formula  symmetry  method  average volume per atom [Å^3/atom]  experimental value
MoTeS  #164  r2SCAN+rVV10  21.9  -
W2AlSi3  #99  r²SCAN  13.8  -
NiRh6Ga5  #71  r²SCAN  13.3  -
BiSnO2Br  #107  HSE06+D3  18.8  -
SrSnGeO5  #15  HSE  13.6  -
Sc2Si2O7 (scandium pyrosilicate)  #2  r²SCAN  11.4  Sc2Si2O7 (C2/m): volume 11.47 Å³/atom (diffraction)
Mn3TeO6  R-3  HSE  12.1  volume 12.11 Å³/atom (293 K, diffraction)
Sc3AsSe2  #15  r²SCAN  20.4  -